Within LDA, trigonal Zr3C2N (P-3m1) is found to have a volume per atom of 12.2 A^3/atom.

cubic NaBaNdWO6 (F-43m) was studied in r²SCAN, where its volume per atom equals 15.3 A^3/atom.

hexagonal gadolinium oxysulphide was studied in r²SCAN, where its volume per atom equals 17.2 A^3/atom. Experimentally, it has a volume of 17.12 Å³/atom (diffraction).

yavapaiite-type BaMo(PO4)2 was studied in r²SCAN, where its volume per atom equals 14.2 A^3/atom. Measurements on BaMo(PO4)2 (C2/m) find a volume of 14.06 Å³/atom (diffraction).

Within GGA-PBEsol, orthorhombic Ca4GaSn3 (Pmm2) is found to have a volume per atom of 28.5 A^3/atom.

Within r²SCAN, tetragonal Bi16O25 (I-42m) is found to have a volume per atom of 16.6 A^3/atom.

Within GGA-PBEsol, rhombohedral Ta4C2N (R-3m) is found to have a volume per atom of 12.0 A^3/atom.

Within r2SCAN+U, triclinic Li5Fe3Ti2O10 (P1) is found to have a volume per atom of 9.2 A^3/atom.